In experiments on MnB4 (C2/m), the volume is 7.33 Å³/atom (diffraction). At the r2SCAN level, MnB4 (P63/mmc) shows a volume per atom of 7.2 Å3/atom.

According to r2SCAN, cubic MgNa6Br8 (#225) has a ρ_calc of 3.25 g/cc, a decomposition energy (negative if stable) of 0 meV per atom and an atomization energy per atom of 3.05 eV atom⁻¹.